First-principles data

We ran r2SCAN+rVV10 on Cs2InBr5 [#107] and found that its maximum acousto-optic figure of merit M2 for longitudinal waves is 66.70 10⁻¹⁵ s³/kg, its Brillouin figure (n⁷p²/ρv)_max is 505 10⁻⁹ m² s/kg, its pressure coefficient of the mean refractive index is 54.78 10⁻³ per GPa and its highest photoelastic stress coefficient is 29.28 per TPa.
As measured, CdP2 (P43212) has a volume of 23.04 Å³/atom (diffraction). We ran r2SCAN+rVV10 on tetragonal CdP2 and found that its mean atomic volume is 23.0 Å^3/atom.
We ran r2SCAN+rVV10 on Be2GeSiN4 [#7] and found that its ΔHf is -1.14 eV/atom.
When SrPd4As2 [#136] is calculated with DFT-r2SCAN, the mean atomic volume is 17.9 Å^3/atom.
We ran DFT-r2SCAN on TbMn6Sn4Ge2 [#191] and found that its shear modulus G is 56 GPa and its Young's modulus (Y) is 131 GPa.
We ran DFT-r2SCAN on Fe14CoGe [#65] and found that its mean atomic volume is 11.8 Å^3/atom.
We ran r2SCAN+U on K2MnV4O12 [#14] (remark: the magnetic order is undecided) and found that its largest atomic magnetic moment is 4.12 μB, its magnetisation μ0M is 0.19 T and its lowest energy among non-FM spin configurations, referenced to FM is 0.0 meV per magnetic atom.
When ThOTe [P4/nmm] is calculated with AMSET without the carriers' screening of phonons (r2SCAN's bands fitted to HSE06's, with spin-orbit coupling), the hole mobility at 600 K (AMSET) is 52 cm²/(V s), the AMSET power factor S²σ at optimal hole doping at 600 K is 5.2 μW/(cm K²), the AMSET-predicted Seebeck coefficient α at nh = 10¹⁹ cm⁻³ and T = 600 K is 187 μV/K, the ZT_max (p-type, T = 600 K, κph assumed) is 0.23, the second-best-axis μp at 600 K computed with AMSET is 68 cm²/(V s) and the polar optical phonon scattering rate of holes in the pure crystal at 600 K is 117.6 per ps.
When Li2Ni3F8 [P4332] is calculated with r2SCAN+U, the shear modulus G is 24 GPa and the Young's modulus (Y) is 62 GPa.
We ran DFT-r2SCAN on CuGaSiSe4 [#82] and found that its calculated Kane energy at the minimum direct band gap is 5.03 eV.
When Sc5Sn4 [#64] is calculated with DFT-r2SCAN, the plasma energy ħω_p (r2SCAN) is 2.51 eV, the r2SCAN square-wire resistivity ρ (w = 8 nm, T = 300 K) is 50.1 micro-ohm cm, the Ziman resistivity ρe-ph at T = 77 K (r²SCAN) is 6.93 micro-ohm cm, the electron transport lifetime τtr at 300 K (Drude model, r2SCAN) is 17.9 fs, the temperature coefficient of the phonon-limited resistivity at 300 K in r2SCAN is 0.361 % per K and the electrical resistivity anisotropy ratio (max/min) is 3.55.
We ran r2SCANh on kesterite Cu2ZnSiS4 [#82] and found that its ΔHf is -0.73 eV/atom.
We ran DFT-HSE06 on Sc3MoO6 [#206] and found that its calculated band gap Eg is 3.08 eV.
When MgHg2CdSe4 [#121] is calculated with r2SCAN+rVV10, the calculated direct band gap is 0.64 eV.
We ran r2SCAN+rVV10 on the Ta2MnB2(201) surface [#127] and found that its electron work function is 4.59 eV.
When Ba2PdGa7 [#115] is calculated with DFT-r2SCAN, the mean atomic volume is 22.1 Å^3/atom.
When Ac2S3 [R-3c] is calculated with DFT-r2SCAN, the bulk modulus K is 53 GPa.
We ran DFT-HSE06 on Zr3GeO8 [#121] and found that its calculated direct band gap is 5.95 eV and its calculated band gap with SOC is 5.73 eV.
When CaF2 (Fm-3m) is measured, the volume is 13.50 Å³/atom (100 K, diffraction). We ran r2SCAN+rVV10 on CaF2 [#225] and found that its mean atomic volume is 13.2 Å^3/atom.
When TiWAu [P4/nmm] is calculated with DFT-r2SCAN, the ΔHf is -0.30 eV/atom.
We ran DFT-r2SCAN on the Hf2MoAl3(10-10) surface [#194] and found that its electron work function is 3.73 eV.
We ran DFT-r2SCAN on half-Heusler MgPdSb and found that its total magnetic moment per atom is 0.00 μB per atom.
We ran DFT-r2SCAN on Sr2RhO4 [I4/mmm] and found that its ΔHf is -2.21 eV/atom.
When Pr4Cu2O7 [#12] is calculated with DFT-HSE06 (remark: 4f levels left out), the calculated direct band gap is 3.58 eV.
We ran DFT-r2SCAN on HfTiSb [Pnma] and found that its ΔHf is -0.59 eV/atom.
We ran r2SCAN+rVV10 on AgZn2AlSe4 [I-4] and found that its ΔHf is -0.75 eV/atom.
When the YRhGa(101) surface [#62] is calculated with DFT-r2SCAN, the specific surface energy is 1.32 J m⁻².
When DyPaO4 [#141] is calculated with DFT-HSE06 (remark: 4f levels left out), the calculated direct band gap is 4.68 eV.
We ran derived from Eliashberg theory (on r2SCAN's linear response, with PBEsol's spin-orbit correction) on α-Ta5Si3 and found that its depairing current density Jd of the defect-free crystal is 0.00 MA/cm².
When HfZr7 [Immm] is calculated with DFT-r2SCAN, the mean atomic volume is 23.1 Å^3/atom.
When the Ca2Ni3O8(31-1) surface [#12] (spin-unpolarized) is calculated with r2SCAN+U, the specific surface energy is 1.10 J m⁻².
When the (111) surface of Ti4ON [P2/m] is calculated with DFT-r2SCAN, the electron work function is 3.98 eV.